Calculated properties

Task: estimate the BEEF-vdW result for BGa3P4 [R3m].
Answer: directional harmonic mean hole mass ⟨1/mh*⟩⁻¹ 0.229 m_e, modulus of rigidity (Hill average) 57.90 GPa, aggregate Young's modulus Y (VRH) 142.1 GPa, elastic tensor component C11 159.9 GPa and elastic tensor component C12 50.21 GPa

Q: What does DFT-r2SCAN give for AuI4Li2Na [I-42m]?
A: The mean atomic volume is 35.7 Å³ per atom.

Task: estimate the DFT-PBEsol result for As2GePb [I-42d].
Answer: density 7.056 g/cm3, average nearest-neighbour interatomic distance 2.570 Å, lattice parameter a 7.044 Å, c 8.151 Å and average distance from the Pb site to its 4 nearest neighbors 2.992 Å

Q: What does DFT-HSE06 give for NZnZr2 [R-3m]?
A: The calculated energy band gap is 0.00 eV.

Task: estimate the MACE-MPA-0 (machine-learned potential) result for rhombohedral nickel carbide (+2% [11-20] uniaxial strain, lateral dimensions fixed).
Answer: frequency of the lowest Γ-point optical mode (negative values denote imaginary frequencies) 114.5 cm^-1

Task: estimate the DFT (LDA) result for HgIn2Te2 [P21/m].
Answer: calculated energy band gap 0.00 eV

Q: What does DFT-HSE06 give for CGdSn [P4/nmm] (remark: doubtful: it relaxed to a cell whose proportions differ from the given one's by over 8%; without LO-TO splitting)?
A: The highest Γ-point phonon frequency is 512 cm^-1.

Q: What does MACE-MPA-0 (machine-learned potential) give for MoSi4TiW2 [Pm]?
A: The frequency of the lowest Γ-point optical mode (negative values denote imaginary frequencies) is 65.75 cm^-1.

Task: estimate the DFT-PBEsol result for CsK2NbO4 [I-4].
Answer: electron band mass 0.58 m_e

Q: What does DFT (LDA) give for AgCu3Rh [P2/m]?
A: The average DOS within approximately ±0.4 eV of the Fermi level is 0.659 states/eV per atom.

Task: estimate the DFT-PBEsol result for Ag2CdSSe3Si [Cm].
Answer: E_form -0.35 eV per atom

Task: estimate the GFN1-xTB (tight binding) result for Pb4SSe2Te [R3m].
Answer: frequency of the lowest Γ-point optical mode (negative values denote imaginary frequencies) 35.30 cm^-1

Task: estimate the DFT-r2SCAN result for MoO6W [R3m] (uniaxial [0001] strain of +1%).
Answer: ΔE vs. the undeformed cell 0.649 meV atom⁻¹ and axial stress under uniaxial loading (tensile positive) 1.481 GPa

Q: What does rev-vdW-DF2 give for Al3CuSb2Te2 [P-4m2]?
A: The electron band mass is 0.09 m_e.

Task: estimate the DFT-PBEsol result for AlLaLuO6Y [R3].
Answer: K0 158 GPa

Q: What does PET-OMat-S (machine-learned potential) give for Au3CdRh2Zn6 [I4mm]?
A: The S-wave velocity of the polycrystalline material is 1.626 km s⁻¹ and the Debye temperature from elastic constants is 217.8 K.

Q: What does DFT-PBEsol give for CaHfN2 [I-42d]?
A: The E_form is -1.47 eV per atom.

Task: estimate the r2SCAN+SOC result for calcium telluride [P63/mmc].
Answer: mean atomic volume 32.8 Å³ per atom
Experiment gives CaTe (Fm-3m) a volume of 31.93 Å³/atom (diffraction).

Q: What does DFT-r2SCAN give for Br2CaI2K2 [Cm]?
A: The calculated energy band gap is 4.12 eV.

Task: estimate the DFT-r2SCAN result for PtRuSi4Ti4 [C2/m].
Answer: density 6.727 g/cm3, average nearest-neighbour interatomic distance 2.453 Å, lattice parameter a 6.378 Å, cell length b 7.641 Å, c 6.392 Å and angle between the a and c axes of the conventional cell 108.0 deg

Task: estimate the DFT-PBEsol result for LaO8Ta2Y [P2] (biaxial ε∥ = -2.4%, (001) plane).
Answer: calculated Eg (direct) 4.238 eV

Q: What does PET-OMat-S (machine-learned potential) give for B2In5PSb6 [R3m]?
A: The K0 is 46 GPa.

Task: estimate the optB86b-vdW result for CoLaSn5 [P4/mmm].
Answer: mean atomic volume 23.9 Å³ per atom

Task: estimate the DFT-r2SCAN result for fergusonite lanthanum niobate [C2/c] (+1.6% [001] uniaxial strain, lateral dimensions fixed).
Answer: ΔE vs. the undeformed cell 1.968 meV atom⁻¹ and axial stress under uniaxial loading (tensile positive) 2.767 GPa

Task: estimate the HSE03 result for AgAl4Cu [P3m1].
Answer: calculated energy band gap 0.00 eV

Task: estimate the DFT-r2SCAN result for F6FeLa [Fm-3m].
Answer: E_form -3.46 eV per atom

Task: estimate the DFT-PBEsol result for D03 Fe3Ga [Fm-3m] (P = 6 GPa).
Answer: average DOS within approximately ±0.2 eV of the Fermi level 0.813 states/eV per atom, mean carrier speed at the Fermi energy 2.538 10⁵ m/s, degree of spin polarisation around EF -32.46 % and maximum site-projected spin moment 2.351 μ_B
Experiment gives Fe3Ga (Fm-3m) at ambient pressure an ordered moment of 1.5 μB (for Fe, 298 K, site A).

Task: estimate the DFT-PBEsol result for Ba4CaTe5 [I4/mmm].
Answer: directional harmonic mean hole mass ⟨1/mh*⟩⁻¹ 0.373 m_e, modulus of rigidity (Hill average) 18.47 GPa, aggregate Young's modulus Y (VRH) 46.71 GPa, elastic tensor component C11 56.21 GPa and elastic tensor component C12 32.95 GPa

Q: What does rMS-RPBEl give for TaAu3 [Pmmn]?
A: The average DOS within approximately ±0.2 eV of the Fermi level is 0.326 states/eV per atom.

Q: What does BEEF-vdW give for HfTe [P4/nmm]?
A: The mean atomic volume is 26.0 Å³ per atom.

Task: estimate the DFT-PBEsol result for Cu4S4SeSi2Te [Cm] (remark: doubtful).
Answer: direction-averaged optical dielectric constant 10.54 and mean long-wavelength refractive index 3.246

Task: estimate the DFT-HSE06 result for Al4CoPtRh2 [R-3m].
Answer: frequency of the lowest Γ-point optical mode (negative values denote imaginary frequencies) 125.9 cm^-1